crystal & case & functional & calculated band gap [eV] & expt. \\
\hline
hexagonal NbB$_{2}$ & ε$_{biax}$ = -0.8% in the (10-10) plane & hybrid DFT (HSE06) & 0.00 & unstrained NbB2 (P6/mmm): band gap 0 eV (a metal, no gap) \\